Calculated properties

compound, symmetry, functional, remark, V/N [Å³/atom], experiment
Eu3Zn6As4P2, C2/m, DFT (PBEsol), -, 20.1, -
CoRhAgCu, "P1, #1", MACE-MPA-0 (machine-learned potential), -, 14.0, -
indium bismuthide, "P6₃/mmc, #194", PET-OMAD-S (machine-learned potential), doubtful: it relaxed to a cell whose proportions differ from the given one's by over 8%, 30.2, InBi (P4/nmm): volume 29.88 Å³/atom (diffraction)
NaLiTaNbO6, R3, DFT (PBE), -, 11.7, -
BaTaNO2, P4/mmm, MACE-MPA-0 (machine-learned potential), -, 14.3, -
TiMoTe4, Pmn21, r2SCAN+D3(BJ), -, 25.5, -
PtCuSn₂, "P3̄m1, #164", PET-MAD-S 1.6 (machine-learned potential), -, 19.7, -
Ti₃AlO₆, "R3, #146", MACE-MPA-0 (machine-learned potential), -, 10.2, -